DFT results

BiTeS (space group C2/m) (+2.4% uniaxial strain along [010]) was studied in WC, where its theoretical E_gap equals 0.00 eV.
barium gold oxide (Ba5Au2O8) (space group I4/mmm) was studied in WC, where its theoretical E_gap equals 1.21 eV.
molybdenum cobalt phosphide (Mo4CoP) (space group I422) was studied in r2SCAN+SOC, where its theoretical E_gap equals 0.00 eV.
delafossite copper(I) gallium oxide (7.5 GPa) was studied in HSE, where its theoretical E_gap equals 2.64 eV. In experiments on CuGaO2 (R-3m) at ambient pressure, the band gap is 2.55 eV (powder, optical absorption).
MgZnSSe (space group Pmm2) (at 0.5 GPa) was studied in r²SCAN, where its theoretical E_gap equals 2.68 eV.
magnesium cadmium zinc oxide (MgCdZn2O4) (space group I-42m) was studied in DD-RSH-CAM, where its theoretical E_gap equals 3.83 eV.
ordered Si0.5Ge0.5O2 (space group Cc) was studied in DD-RSH-CAM, where its theoretical E_gap equals 10.02 eV.
Within HSE12, molybdenum carbide (Mo4C3) (space group R3m) is found to have a theoretical E_gap of 0.00 eV.
magnesium mercury selenide (MgHg2Se3) (space group Cm) was studied in DSH, where its theoretical E_gap equals 1.27 eV.
intermetallic AlNiCu (space group P4mm) was studied in HISS, where its theoretical E_gap equals 0.00 eV.
Within r2SCAN+rVV10, Mg2SiGeAs4 (space group I-4) is found to have a theoretical E_gap of 1.43 eV.
titanium niobium selenide (TiNbSe4) (space group P2/m) was studied in HSE06+D3(BJ), where its theoretical E_gap equals 0.00 eV.
Within LAK, YSi (space group Cmcm) (on the lattice of LuSi) is found to have a theoretical E_gap of 0.00 eV. Measurements on unstrained YSi (Cmcm) find a band gap of 0 eV (metallic, no gap).
Within HSE, TiMoSi2C4 (space group P3m1) (4 GPa) is found to have a theoretical E_gap of 0.00 eV.
potassium gold oxide (KAuO) (space group I4/mmm) was studied in HSE, where its theoretical E_gap equals 2.76 eV.
alpha-rubidium azide was studied in HSE, where its theoretical E_gap equals 5.54 eV.